First-principles data

A free-standing 2D crystal of ordered InSe0.5S0.5 was studied in PBEsol, where its theoretical Eg^dir equals 1.538 eV.
HfPtS4 (space group P2/m) was studied in GW (G₀W₀@PBE), where its theoretical Eg^dir equals 1.534 eV.
trigonal MgCdZn2O4 (space group P3m1, #156) was studied in PBE+D4 (remark: doubtful: the gap is so narrow that the bands may be crossed or inverted), where its theoretical Eg^dir equals 0.124 eV.
Within GFN1-xTB (tight binding), a free-standing 2D crystal of BN is found to have a theoretical Eg^dir of 4.208 eV.
ScInAlN3 (space group P3m1) was studied in HSE06, where its theoretical Eg^dir equals 3.564 eV.
hexagonal In2GaAlO6 (space group P-6m2, #187) was studied in PBE+D3, where its theoretical Eg^dir equals 1.908 eV.
tetragonal Ba2ZrTiO6 (space group P4mm, #99) was studied in r²SCAN0, where its theoretical Eg^dir equals 5.028 eV.
Experiment gives LaLuO3 (Pnma) an optical gap of 5.6 eV (at an unstated temperature, on a single crystal). hexagonal LaLuO3 (space group P6_3/mmc, #194) (lattice parameters set to YLuO3 values) was studied in HSE06, where its theoretical Eg^dir equals 5.424 eV.
In the lab, Cu2Se (fluorite, Fm-3m) shows a band gap of 1.2 eV (300 K, direct, uncertain). cubic Cu2Se (space group Pn-3m, #224) was studied in r2SCAN, where its theoretical Eg^dir equals 1.915 eV.
trigonal LaLuAl2O6 (space group P-3m1, #164) was studied in mBJ, where its theoretical Eg^dir equals 4.777 eV.
A sheet of InS (-0.75% uniaxial strain in its plane, at right angles to a shortest lattice vector) was studied in HSE06@PBE, where its theoretical Eg^dir equals 2.542 eV.
monoclinic MgZnSi2N4 (space group P2_1, #4) was studied in PBE, where its theoretical Eg^dir equals 4.065 eV.
Within HSE06@PBE, tetragonal Bi2O2Se (space group I4/mmm, #139) is found to have a theoretical Eg^dir of 2.236 eV.
Measurements on Si3N4 (Fd-3m) find a band gap of 4.85 eV (powder, soft X-ray emission and absorption). beta-Si3N4 (space group P6_3/m, #176) was studied in HSE06@PBE, where its theoretical Eg^dir equals 6.115 eV.
Within r2SCAN, rhombohedral La2ZnZrO6 (space group R-3, #148) is found to have a theoretical Eg^dir of 4.322 eV.
As measured, unstrained Ga2O3 (α (corundum), R-3c) has a smallest direct gap of 5.3 eV. Within PBEsol, α-Ga2O3 (space group R-3c, #167) (-2% uniaxial deformation along [0001]) is found to have a theoretical Eg^dir of 3.018 eV.
SnGeS2 (space group R3m) was studied in GW (G₀W₀@PBE), where its theoretical Eg^dir equals 0.395 eV.
Within HSE06@PBE, Ga2Al2SbAs3 (space group Cm) (+2.25% biaxial strain in the (010) plane) is found to have a theoretical Eg^dir of 0.753 eV.
In experiments on Bi2STe2 (R-3m), the band gap is 0.22 eV (polycrystal, from the Seebeck coefficient against temperature). Within HSE06@PBE, rhombohedral Bi2STe2 (space group R3m, #160) is found to have a theoretical Eg^dir of 0.941 eV.
rhombohedral Li5NCl2 (space group R-3m, #166) (P = 12 GPa) was studied in revPBE, where its theoretical Eg^dir equals 2.798 eV.
Within PBE0@PBE, 3R-MoS2 (space group R3m, #160) ((0001) in-plane biaxial strain of -0.75%) is found to have a theoretical Eg^dir of 3.051 eV.
Within PBEsol, AlGa4BN6 (space group P3m1) is found to have a theoretical Eg^dir of 2.472 eV.
Within rVV10, monoclinic CdSn5O6 (space group Cm, #8) (+1.5% uniaxial deformation along [100]) is found to have a theoretical Eg^dir of 1.211 eV.
Experiment gives unstrained CrSi2 (P6222) a smallest direct gap of 0.67 eV (optical absorption). hexagonal CrSi2 (space group P6_422, #181) (+2.4% [0001] uniaxial strain, lateral dimensions fixed) was studied in r2SCAN, where its theoretical Eg^dir equals 0.827 eV.
Within HSE06@PBE, trigonal HgHfCO (space group P3m1, #156) is found to have a theoretical Eg^dir of 2.820 eV.
monoclinic Si2GeO6 (space group C2, #5) (+1.5% uniaxial deformation along [100]) was studied in PBE+D3(BJ), where its theoretical Eg^dir equals 4.747 eV.
Within RPBE, macedonite (PbTiO3) is found to have a theoretical Eg^dir of 2.306 eV.
In experiments on unstrained AlP (zincblende, F-43m), the smallest direct gap is 3.62 eV (300 K, excitonic gap, photoluminescence). Within GW (G₀W₀@PBEsol), B3 AlP (ε_biax = +2.25% in the (001) plane, all other strains zero) is found to have a theoretical Eg^dir of 3.500 eV.
Within HSE06@PBE, monoclinic Li2TaNbO6 (space group C2, #5) (-1% uniaxial deformation along [001]) is found to have a theoretical Eg^dir of 5.723 eV.
Experiment gives In0.5Al0.5N (alloy, wurtzite, P63mc) an optical gap of 2.56 eV (film, sputtered on sapphire, degenerate n-type 10^20-10^21 cm-3, Burstein-Moss shifted). trigonal ordered In0.5Al0.5N (space group P3m1, #156) (lattice parameters set to GaAlN2 values) was studied in HSE06@PBE, where its theoretical Eg^dir equals 1.920 eV.
Within revPBE+D3(BJ), monoclinic MgH4ZnO4 (space group P2/m, #10) (ε_biax = +2.4% in the (100) plane, all other strains zero) is found to have a theoretical Eg^dir of 3.252 eV.
trigonal ordered Ge0.875Si0.125 (space group P3m1, #156) was studied in PBE0, where its theoretical Eg^dir equals 1.134 eV.